Compound; Symmetry; System; experiment; Method; Remark; Result
WMoSSe₃; Pm; +1.6% uniaxial strain along [010], other dimensions held; -; rev-vdW-DF2; -; "hole mass (harmonic mean over directions) 0.892 m_e; energy relative to the unstrained cell 2.802 meV/atom; uniaxial stress, positive in tension 2.917 GPa"
BaAgGa₂; Cmcm; -; -; PBEsol; without LO-TO splitting; highest zone-center phonon frequency 184 cm⁻¹
VNbO4; P-4m2; -; -; PBEsol+DMFT; -; computed band gap 1.0 eV
C₁₀H₆Se₂; P1̄; at 1 GPa; -; r²SCAN+D3(BJ); -; mean electron effective mass 1.23 electron masses
Pd₃In₇; Im3̄m; -; -; mBEEF; -; volume 21 Å³ per atom
LaZnSi2; P21/m; +0.75% uniaxial strain along [100]; -; r²SCAN; -; "density of states within about 0.2 eV of the Fermi level 0.327 states/eV per atom; energy relative to the unstrained cell 0.220 meV/atom; uniaxial stress, positive in tension 0.592 GPa"
Co₃PtPdNi₇; Fmmm; -; -; PBEsol; -; net magnetic moment 0.9 μB per atom
W₄BC; P2/c; -0.75% biaxial strain in the (100) plane; -; r²SCAN; -; "lattice constant a 4.755 Å; lattice constant b 6.077 Å; lattice constant c 5.255 Å; density 16.58 g/cm³; mean distance to the nearest neighbour 2.117 Å; shortest distance from W to its first shell of neighbours 2.100 Å"
HgZn₂SeTe₂; C222; -; -; r²SCAN+SOC; doubtful: it includes the strain energy of another functional's geometry; formation energy -0.4 eV per atom
InBPSb; P3m1; -1.2% uniaxial strain along [1-100]; -; PBEsol; doubtful: the gap is so narrow that the bands may be crossed or inverted; computed band gap 0.0 eV
Ti₄Ag₃AuHg₈; I4/mmm; -; -; r²SCAN; -; "density of states within about 0.4 eV of the Fermi level 0.626 states/eV per atom; spin polarisation near the Fermi level 22.39 %; largest spin moment on one atom 1.385 μB"
VF4; P21/c; spins ferromagnetic; -; HSE06+D3(BJ); -; largest spin moment on one atom 1.003 μB
niobium monosulfide; P6̄m2; -; volume = 15.55 Å³/atom (diffraction); r²SCAN+D3(BJ); -; volume 15 Å³ per atom
WNi₇; I4/mmm; -; -; LDA+SOC; -; density of states within about 0.2 eV of the Fermi level 1.039 states/eV per atom
ZnSnSSe; P6₃mc; +0.5% biaxial strain in the (0001) plane; -; rev-vdW-DF2; -; mean electron effective mass 0.43 electron masses
ZnHg₄SeTe₄; Imm2; -; -; PET-OMAD-S (machine-learned potential); without LO-TO splitting; highest zone-center phonon frequency 177 cm⁻¹
chalcopyrite silver indium sulfide; -; -1.5% uniaxial strain along [110]; unstrained AgInS2 (chalcopyrite, I-42d): band gap = 1.9 eV (direct, at unspecified low temperature, electroreflectance); LDA; -; computed band gap 0.2 eV
InBiTa₂O₈; I4̄; -; -; mBJ; -; computed band gap 3.2 eV
cadmium aluminate; P4̄2m; -; -; r²SCAN; -; bulk modulus 115 GPa
TiMo₃S₂Te₆; P3m1; at 3 GPa; -; M06-SX; -; density of states within about 0.4 eV of the Fermi level 0.145 states/eV per atom
PbZnO₂; P4mm; -; -; HSE06; -; computed smallest direct gap 2.068 eV
Pt₂Pd₅; C2/m; -; -; LDA; -; density of states within about 0.2 eV of the Fermi level 2.029 states/eV per atom
L10 AuCu; P4/mmm; -; -; WC; -; density of states within about 0.2 eV of the Fermi level 0.304 states/eV per atom
RuFeNi4; Pmmm; -; -; SevenNet-0 (machine-learned potential); -; volume 12 Å³ per atom